DFT results

formula & space group & case & theory & result & experimental value \\
\hline
triclinic C$_{6}$H$_{18}$N$_{8}$O$_{6}$Se$_{2}$ & P$\bar{1}$ & - & r2SCAN+D3(BJ) & bulk modulus 22 GPa & - \\
orthorhombic Cd$_{4}$OS$_{3}$ & Pmn2$_{1}$ & -3% uniaxial strain along [100] & r2SCAN & computed band gap 1.02 eV & - \\
rhombohedral AgBC$_{4}$PN$_{3}$ & R3m & - & r2SCAN+D3(BJ) & electron effective mass 3.36 electron masses & - \\
MnWCaP₂ & I4̄m2, No. 119 & +2% [100] uniaxial strain, lateral dimensions fixed & PBEsol+DMFT & largest lasting moment of a d shell in the paramagnet 2.248 μB; largest instantaneous moment of a d shell 2.726 μB & - \\
tetragonal Cu$_{5}$NiPt$_{4}$ & P4/mmm & - & r2SCAN & density of states within about 0.2 eV of the Fermi level 0.863 states/eV per atom; spin polarisation near the Fermi level -29.01 %; largest spin moment on one atom 0.465 μB & - \\
rhombohedral Zn$_{3}$PbS$_{3}$Te & R3m & - & r2SCAN & volume 24.3 Å³ per atom & - \\
hexagonal TiWS$_{4}$ & P$\bar{6}$m2 & - & rev-vdW-DF2 & bulk modulus 53 GPa & - \\
tetragonal TaSbRh$_{6}$ & P4/mmm & -3.6% uniaxial strain along [110], other dimensions held & r2SCAN & density of states within about 0.2 eV of the Fermi level 0.553 states/eV per atom; uniaxial stress, positive in tension -19.73 GPa & - \\
orthorhombic Sn$_{2}$MgSe$_{2}$Te & Fmm2 & - & PBEsol & density 5.782 g/cm³; mean distance to the nearest neighbour 2.888 Å; lattice constant a 5.940 Å; lattice constant b 17.82 Å; lattice constant c 5.939 Å; mean distance from the Mg site to its 6 nearest neighbours 2.916 Å & - \\
Ir2HgGa & P42/mmc & - & r2SCAN & formation energy 0.13 eV per atom & - \\
AgGaSO & Pc & P1 order with 50% unlike pairs & evGW@r2SCAN & median energy of the optical transitions 7.694 eV & - \\
CsSrP & P4/nmm & on the lattice of CsCaP & PBEsol & elastic constant C33 51.55 GPa; elastic constant C44 6.58 GPa; Poisson's ratio (Hill average) 0.337; longitudinal speed of sound in a polycrystal 3.325 km/s; transverse speed of sound in a polycrystal 1.650 km/s; elastic Debye temperature 170.9 K & - \\
C15 HfFe2 & Fd-3m & - & r2SCAN & magnetic moment 1.24 μB per atom & saturation moment per atom = 1.12 μB (4.2 K, saturation magnetization) \\
orthorhombic Ga$_{2}$BaB$_{2}$O$_{7}$ & Cmcm & -1.5% biaxial strain in the (001) plane & HSE06 & computed smallest direct gap 6.079 eV; energy relative to the unstrained cell 4.315 meV/atom; mean in-plane stress, positive in tension -3.474 GPa & - \\
trigonal Sn$_{2}$CuAuNi$_{8}$ & P3m1 & - & HSE06 & formation energy -0.01 eV per atom & - \\
orthorhombic Nb$_{6}$ZrC$_{2}$N$_{5}$ & Imm2 & - & HSE06 & density of states within about 0.4 eV of the Fermi level 0.334 states/eV per atom & - \\